First-principles data

[MEAM (force field)] tetragonal Co2FeMn [#123] (remark: without LO-TO splitting): highest-frequency Γ mode without LO–TO splitting = 283 cm⁻¹
[PET-MAD-S 1.6 (machine-learned potential)] tetragonal FGaH2 [#123] (remark: without LO-TO splitting): highest-frequency Γ mode without LO–TO splitting = 1717 cm⁻¹
[MS2] AlB2-type B2W (remark: without LO-TO splitting): highest-frequency Γ mode without LO–TO splitting = 899 cm⁻¹
[PBEsol] Sr2MgB2Se6 [C2/m] (remark: without LO-TO splitting): highest-frequency Γ mode without LO–TO splitting = 755 cm⁻¹
[Stillinger-Weber (force field)] rhombohedral ordered Cd0.5Hg0.5S0.5Te0.5 [#160], +1.5% biaxial strain in the (0001) plane (remark: without LO-TO splitting): highest-frequency Γ mode without LO–TO splitting = 320 cm⁻¹
[GFN1-xTB (tight binding)] B4SbAs2P [P-42m] (remark: without LO-TO splitting): highest-frequency Γ mode without LO–TO splitting = 748 cm⁻¹
[modified Tersoff (force field)] hexagonal diamond Si, -2.25% biaxial strain in the (0001) plane (remark: without LO-TO splitting): highest-frequency Γ mode without LO–TO splitting = 641 cm⁻¹; vs experimental value: unstrained Si (4-layer polytype, P63/mmc): highest zone-centre phonon 516 cm⁻¹ (powder, Raman at room temperature)
[GFN1-xTB (tight binding)] Al4PAs3 [Pmm2] (remark: without LO-TO splitting): highest-frequency Γ mode without LO–TO splitting = 404 cm⁻¹
[PET-OMat-S (machine-learned potential)] monoclinic N8Sc7Y [#10] (remark: without LO-TO splitting): highest-frequency Γ mode without LO–TO splitting = 636 cm⁻¹
[r2SCAN+rVV10] monoclinic I2NbO [#5], -2% uniaxial strain along [001] (remark: without LO-TO splitting): highest-frequency Γ mode without LO–TO splitting = 471 cm⁻¹; vs experimental value: unstrained I2NbO (C2): highest zone-centre phonon 612 cm⁻¹ (Raman)
[PBE] monoclinic Ba2Cl2N2Si [#12], on the lattice of Sr2SiN2Cl2 (remark: without LO-TO splitting): highest-frequency Γ mode without LO–TO splitting = 1265 cm⁻¹
[MACE-MPA-0+D3(BJ) (machine-learned potential)] marcasite P2Ru, +2% uniaxial strain along [100] (remark: without LO-TO splitting): highest-frequency Γ mode without LO–TO splitting = 435 cm⁻¹
[PBE] tetragonal CuI6Na2Sb [#83] (remark: without LO-TO splitting): highest-frequency Γ mode without LO–TO splitting = 122 cm⁻¹
[MACE-MPA-0 (machine-learned potential)] trigonal ordered In1.5Al1.5N2As [#156] (remark: without LO-TO splitting): highest-frequency Γ mode without LO–TO splitting = 693 cm⁻¹
[MACE-MPA-0 (machine-learned potential)] cubic Ag2GeLi [#225] (remark: without LO-TO splitting): highest-frequency Γ mode without LO–TO splitting = 312 cm⁻¹
[PBE] SnZnO2 [P3m1] (remark: without LO-TO splitting): highest-frequency Γ mode without LO–TO splitting = 478 cm⁻¹
[PBE] trigonal ordered Ga0.5Al0.5P [#156], +0.8% uniaxial strain along [0001] (remark: without LO-TO splitting): highest-frequency Γ mode without LO–TO splitting = 424 cm⁻¹
[PET-OMat-S (machine-learned potential)] cubic BiLi3, -2.25% uniaxial strain along [111] (remark: without LO-TO splitting): highest-frequency Γ mode without LO–TO splitting = 338 cm⁻¹
[PET-MAD-S 1.6 (machine-learned potential)] Ga2PSb [P-4m2] (remark: without LO-TO splitting): highest-frequency Γ mode without LO–TO splitting = 325 cm⁻¹
[EAM (force field)] monoclinic AgCo4 [#5] (remark: without LO-TO splitting): highest-frequency Γ mode without LO–TO splitting = 288 cm⁻¹
[LDA] hexagonal NZr [#194] (remark: without LO-TO splitting): highest-frequency Γ mode without LO–TO splitting = 659 cm⁻¹
[PBEsol] lithium-intercalated graphite (C6Li), +1.5% biaxial strain in the (0001) plane (remark: without LO-TO splitting): highest-frequency Γ mode without LO–TO splitting = 1330 cm⁻¹; vs experimental value: unstrained C6Li (P6/mmm): highest zone-centre phonon 1595 cm⁻¹ (Raman)
[PBE] cubic NbNiSi [#216] (remark: without LO-TO splitting): highest-frequency Γ mode without LO–TO splitting = 294 cm⁻¹
[PBEsol] rhombohedral C2SiZr [#160], +3.6% biaxial strain in the (0001) plane (remark: without LO-TO splitting): highest-frequency Γ mode without LO–TO splitting = 747 cm⁻¹